DFT results

## Ta3NbW2C3 in P3m1
LDA results
remark: doubtful: it includes the strain energy of another functional's geometry
heat of formation: -0.46 eV/atom

## Bi2 Ga1 In2 P1 in #119
PBEsol results
heat of formation: 0.02 eV/atom

## ScTiPt in P-62m
optB86b-vdW results
remark: doubtful: it includes the strain energy of another functional's geometry
heat of formation: -0.86 eV/atom

## Al3 As3 B5 Sb5 in #156
PET-OMAD-S (machine-learned potential) results
heat of formation: 0.26 eV/atom

## Pd3 Y2 Zn1 in #123
PBEsol results
heat of formation: -0.73 eV/atom

## Mg1 O6 Sr1 Ta1 Y1 in #216
PBEsol results
heat of formation: -2.98 eV/atom

## Au4 In1 Sb1 Sn2 in #139
PET-OMat-S (machine-learned potential) results
heat of formation: -0.13 eV/atom

## Co2 Fe1 Ga1 in #225
PBEsol results
heat of formation: -0.25 eV/atom
expt.: formation enthalpy -103.2 kJ/mol (powder, 298 K, high-temperature direct synthesis calorimetry)

## sodium hydroselenide in #40
RPA@r2SCAN results
remark: doubtful: it includes the strain energy of another functional's geometry
heat of formation: -0.71 eV/atom
expt.: NaHSe (II, R-3m): formation enthalpy -27.8 kcal/mol

## Al3 Ga5 S3 Se5 in #156
SevenNet-l3i5+D3(BJ) (machine-learned potential) results
heat of formation: -0.66 eV/atom

## Hg1 Mg1 Pb1 Sn1 Te4 in #10
PBEsol results
heat of formation: -0.35 eV/atom

## Ni1 Ru1 Sc2 in #225
LDA results
remark: doubtful: it includes the strain energy of another functional's geometry
heat of formation: -0.56 eV/atom